DFT results

In experiments on unstrained SnSe2 (P-3m1), the band gap is 1.21 eV (300 K, piezoreflectance). GW (G₀W₀@PBE) predicts that 1T-tin diselenide ((0001) plane strained biaxially by +2.4%) (remark: doubtful: the step to a band edge, which was taken from another method's bands, may not hold here) has a calculated band-gap energy of 0.49 eV.